Calculated properties

[revPBE+D3(BJ)] Ga3InBi4 in Cm (remark: doubtful: it includes the strain energy of another functional's geometry): formation energy per atom = 0.12 eV atom⁻¹
[LDA] VSn3S4Se4 in P-3m1 (remark: doubtful: it includes the strain energy of another functional's geometry): formation energy per atom = -0.51 eV atom⁻¹
[revPBE] HfTiO4 in P-4m2 (remark: doubtful: it includes the strain energy of another functional's geometry): formation energy per atom = -2.92 eV atom⁻¹; vs observed: HfTiO4 (orthorhombic alpha-PbO2 type, disordered, Pbcn): formation enthalpy = -2034 kJ/mol (powder, 298 K, oxide-melt solution calorimetry with tabulated oxide enthalpies)
[PBEsol] RbBiF4 in R-3m: formation energy per atom = -2.56 eV atom⁻¹
[PET-OMat-S (machine-learned potential)] orthorhombic MnCoPt2 in Pmmm: formation energy per atom = -0.23 eV atom⁻¹
[PBEsol] trigonal SbTaS4 in P3m1 (remark: doubtful: it includes the strain energy of another functional's geometry): formation energy per atom = -0.56 eV atom⁻¹
[PBE] trigonal CuAl3 in P-3m1: formation energy per atom = -0.03 eV atom⁻¹
[MACE-MPA-0 (machine-learned potential)] cubic GdPd3B in Pm-3m: formation energy per atom = -0.60 eV atom⁻¹
[PBE] Bi2YAlO6 in P4/mmm: formation energy per atom = -1.82 eV atom⁻¹
[r2SCAN] hexagonal InCoO3 in P6_3/mmc (remark: doubtful: it includes the strain energy of another functional's geometry): formation energy per atom = -1.42 eV atom⁻¹
[SCAN] monoclinic ordered Ta1.5Nb0.5Se5 in Cm (remark: doubtful: it includes the strain energy of another functional's geometry): formation energy per atom = -0.39 eV atom⁻¹
[PBE] tetragonal Al2CoNi in P4/mmm: formation energy per atom = -0.61 eV atom⁻¹
[PBE+D3(BJ)] trigonal SnPtS4 in P3m1: formation energy per atom = -0.48 eV atom⁻¹
[PBE] rhombohedral LuYSc2O6 in R32: formation energy per atom = -3.42 eV atom⁻¹
[PBEsol] tetragonal Ag2CuSn in I-4m2: formation energy per atom = 0.03 eV atom⁻¹
[PBEsol] tetragonal Pb2RuNbO6 in P4/mmm (remark: doubtful: it includes the strain energy of another functional's geometry): formation energy per atom = -1.68 eV atom⁻¹
[PBE] Li4AgCuAs2 in R3m: formation energy per atom = -0.48 eV atom⁻¹
[PET-OMAD-S (machine-learned potential)] tetragonal MgAl2S2Se2 in I4_1md: formation energy per atom = -1.08 eV atom⁻¹
[PBEsol+D3(BJ)] monoclinic Au3Ag4In5 in Cm (remark: doubtful: it includes the strain energy of another functional's geometry): formation energy per atom = -0.06 eV atom⁻¹
[MACE-MPA-0+D3(BJ) (machine-learned potential)] cubic Ba2BiTaO6 in Fm-3m: formation energy per atom = -2.76 eV atom⁻¹
[AM05] Cd2BiCl in R-3m: formation energy per atom = -0.18 eV atom⁻¹
[SevenNet-l3i5 (machine-learned potential)] Fe4N in Pm-3m: formation energy per atom = -0.06 eV atom⁻¹; vs observed: formation enthalpy = -2.5 kcal/mol (298 K)
[SevenNet-0 (machine-learned potential)] zirconium diselenide, 2D sheet: formation energy per atom = -1.33 eV atom⁻¹
[PBE+rVV10L] rhombohedral Li4CaCdSi2 in R-3m: formation energy per atom = -0.21 eV atom⁻¹
[PBE] YFe9Sn4 in I4/mcm: formation energy per atom = -0.01 eV atom⁻¹
[MACE-MPA-0 (machine-learned potential)] rhombohedral InGaCdO4 in R3m: formation energy per atom = -1.66 eV atom⁻¹
[vdW-DF] delta3-molybdenum mononitride (remark: doubtful: it includes the strain energy of another functional's geometry): formation energy per atom = -0.58 eV atom⁻¹; vs observed: MoN (phase not stated): formation enthalpy = -17 kcal/mol, or -0.369 eV/atom
[PET-OMat-S (machine-learned potential)] rhombohedral RhFe4 in R-3m: formation energy per atom = 0.10 eV atom⁻¹
[MACE-MPA-0 (machine-learned potential)] monoclinic GaTaSe4 in P2/m (remark: doubtful: it includes the strain energy of another functional's geometry): formation energy per atom = -0.55 eV atom⁻¹
[PBE] tetragonal LuCo4B4 in P4_2/nmc: formation energy per atom = -0.53 eV atom⁻¹
[PET-OMAD-S (machine-learned potential)] NaLiLa2Se4 in P4/mmm: formation energy per atom = -1.61 eV atom⁻¹
[PET-OMat-S (machine-learned potential)] hexagonal MoReTe4 in P-6m2 (remark: doubtful: it includes the strain energy of another functional's geometry): formation energy per atom = -0.05 eV atom⁻¹